Calculated properties

HfSe$_{2}$, ultrathin sheet by DFT (PBE) → lowest zone-center optical phonon frequency (negative if imaginary) 92.33 1/cm
HgZnSe$_{2}$ in P3m1, no. 156 by hybrid DFT (HSE06) → calculated E$_{g}$ (direct) 0.838 eV
CaZn$_{2}$Sb$_{2}$ in P-3m1, no. 164, at 4 GPa by DFT (PBE) → relative volume change -7.437 %
ZrPt2Se6 in P-3m1, +2.4% biaxial strain in the (0001) plane by GFN1-xTB (tight binding) (remark: doubtful: it relaxed to a cell whose proportions differ from the given one's by over 8%) → volume per atom 20.6 Å3/atom
LaYO$_{3}$ in P3m1, no. 156, uniaxially strained by +0.75% along [0001] by DFT (PBEsol) (remark: without LO-TO splitting) → highest phonon wavenumber at q = 0 (without LO–TO splitting) 491 1/cm
MgSn$_{2}$ZnO$_{4}$ in Pm, no. 6 by vdW-DF (remark: doubtful: it includes the strain energy of another functional's geometry) → enthalpy of formation -1.58 eV per atom
InAlN$_{2}$ in Cm, no. 8 by DFT (PBE) → volume per atom 13.2 Å3/atom
ScMnCo in Amm2, no. 38, ε$_{biax}$ = +1% in the (100) plane by MACE-MPA-0 (machine-learned potential) → ΔE vs. the undeformed cell 2.098 meV per atom, mean in-plane stress (negative in compression) 2.359 GPa
Al5InN6 in P31m, +1.5% biaxial strain in the (0001) plane by DFT (PBE) → ΔE vs. the undeformed cell 6.169 meV per atom, mean in-plane stress (negative in compression) 5.662 GPa
ScTaO$_{4}$ in P-4m2, no. 115, at 7.5 GPa by DFT (PBE) → calculated E$_{g}$ (direct) 3.216 eV
RuGa in Pm-3m, no. 221, using the CoGa cell parameters by DFT (PBEsol) → average DOS within approximately ±0.2 eV of the Fermi level 0.719 states/eV per atom, average Fermi velocity 5.648 10⁵ m/s
NaCrO2 in C2/m by SevenNet-l3i5 (machine-learned potential) → volume per atom 10.7 Å3/atom
Zn3S2Se in P3m1, +1.5% biaxial strain in the (0001) plane by optB88-vdW → volume per atom 22.0 Å3/atom
GeHfCSn in P3m1, no. 156 by DFT (PBEsol) → enthalpy of formation 0.43 eV per atom
La2RuAlO6 in P4/mmm, at 4.5 GPa by CHGNet 0.3.0 (machine-learned potential) → volume per atom 11.7 Å3/atom
GePb3C3Sn in P3m1, at 6 GPa by WC → average DOS within approximately ±0.2 eV of the Fermi level 0.200 states/eV per atom
AlN, uniaxially strained by +1% along [11-20] by GW (G₀W₀@PBE) → calculated E$_{g}$ (direct) 5.722 eV; vs experiment: unstrained AlN (adamantine, P63mc): band gap = 6.2 eV (300 K)
CaPdBr$_{6}$ in R-3, no. 148 by GLLB-SC (remark: doubtful) → hole effective mass (harmonic mean over directions) 1.539 m₀
Ir by DFT (PBEsol) → volume per atom 14.0 Å3/atom; vs experiment: volume = 14.15 Å³/atom (diffraction)
Sr2InTaO6 in C2/m, +2% biaxial strain in the (100) plane by DFT (PBE) → a-axis lattice constant 9.996 Å, cell length b 5.920 Å, cell parameter along the c axis 5.949 Å, density 6.637 g/cm³, mean nearest-neighbour distance 2.133 Å, shortest Sr–neighbor distance in the first coordination shell 2.553 Å
V$_{2}$CN in P4/mmm, no. 123, ε$_{biax}$ = -0.8% in the (110) plane by PET-OMat-S (machine-learned potential) (remark: without LO-TO splitting) → highest phonon wavenumber at q = 0 (without LO–TO splitting) 648 1/cm
Ga6Al2TeSe7 in P3m1, +0.5% biaxial strain in the (10-10) plane by SevenNet-l3i5+D3(BJ) (machine-learned potential) → volume per atom 25.5 Å3/atom
SiO$_{2}$ in Ima2, no. 46 by DFT (PBEsol) → enthalpy of formation -2.76 eV per atom; vs experiment: SiO2 (alpha quartz, P3121): formation enthalpy = -910.94 kJ/mol
SrPbPCl, ultrathin sheet by PET-OMat-S (machine-learned potential) (remark: without LO-TO splitting) → highest phonon wavenumber at q = 0 (without LO–TO splitting) 274 1/cm